DFT results

1T-PtSe2 (P-3m1) | LDA (remark: doubtful: it relaxed to a cell whose proportions differ from the given one's by over 8%) | V/N: 19 Å³ per atom; vs experimental value: volume = 20.18 Å³/atom (diffraction)
Fr₂NaGaCl₅F (I4mm, no. 107), +3.6% shear strain between [110] and [001] | HSE | calculated Eg: 4.4 eV
HfAu₅ (P6̄2m, no. 189) | PET-OMat-S (machine-learned potential) | stiffness matrix element C44: 21.51 GPa | Hill-averaged Poisson ratio: 0.384 | longitudinal sound velocity vl (polycrystalline): 3.238 km/s | polycrystalline shear wave velocity: 1.404 km/s | θD from elastic constants: 179.6 K
TaNb₆Zn (Pm3̄, no. 200) | MACE-MPA-0 (machine-learned potential) | V/N: 18 Å³ per atom
TaS2 (R-3m), -2.4% biaxial strain in the (0001) plane | HSE06+D3(BJ) | calculated Eg: 0.0 eV
MgGa₄O₇ (C2/c, no. 15), at 1.5 GPa | PBEsol+D3(BJ) | calculated Eg (direct): 2.718 eV
Ga2BAlN3P (Pm) | HSE | me*: 0.27 m₀
ordered AgGa₀.₅In₀.₅S₂ (I4̄, no. 82) | GGA-PBEsol | stiffness matrix element C33: 80.05 GPa | stiffness matrix element C44: 24.42 GPa | Hill-averaged Poisson ratio: 0.374 | longitudinal sound velocity vl (polycrystalline): 4.340 km/s | polycrystalline shear wave velocity: 1.950 km/s | θD from elastic constants: 232.4 K